tetragonal LaAu₂GeSb (P4/nmm) by MACE-MPA-0 (machine-learned potential) → cell volume per atom 23.7 Å³ per atom
monoclinic Nb₂Re₂S₇Te (Pm), +1% uniaxial strain along [010] by MACE-MPA-0+D3(BJ) (machine-learned potential) → cell volume per atom 18.9 Å³ per atom
monoclinic Bi₃SbV₄O₁₆ (P2), +0.8% biaxial strain in the (100) plane by PET-OMat-S (machine-learned potential) → cell volume per atom 13.9 Å³ per atom
tetragonal Sr₄TeSe₃ (P4/mmm) by DFT-r2SCAN → cell volume per atom 32.7 Å³ per atom
tetragonal NiCu₃Al (I4mm) by SevenNet-0 (machine-learned potential) → cell volume per atom 12.2 Å³ per atom
monoclinic C₅H₅Br₃GaN (P2₁/c) by HSE06+D3(BJ) → cell volume per atom 16.1 Å³ per atom [lab value: volume = 16.45 Å³/atom (123 K, diffraction)]
tetragonal Ti₈Co₇Ir (I4/mmm), at 4 GPa by DFT-PBEsol → cell volume per atom 12.7 Å³ per atom
N-Nb2O5 (C2/m), -3.6% biaxial strain in the (001) plane by DFT-PBEsol (remark: doubtful: the cell isn't fully relaxed) → cell volume per atom 13.2 Å³ per atom [lab value: unstrained Nb2O5 (C2/c): volume = 11.91 Å³/atom (diffraction)]
R-phase NiTi (P-3), -1% biaxial strain in the (0001) plane by DFT-r2SCAN → cell volume per atom 13.3 Å³ per atom [lab value: unstrained NiTi (P-3): volume = 13.66 Å³/atom (diffraction)]
2H-YCuO₂ by PET-OMAD-S+D3(BJ) (machine-learned potential) → cell volume per atom 14.7 Å³ per atom
Ag2SnGeTe4 (Fmm2) by DFT-r2SCAN → cell volume per atom 32.5 Å³ per atom
tetragonal Co₂PtPd (P4/mmm), +0.5% uniaxial strain along [001] by DFT (LDA) → cell volume per atom 12.5 Å³ per atom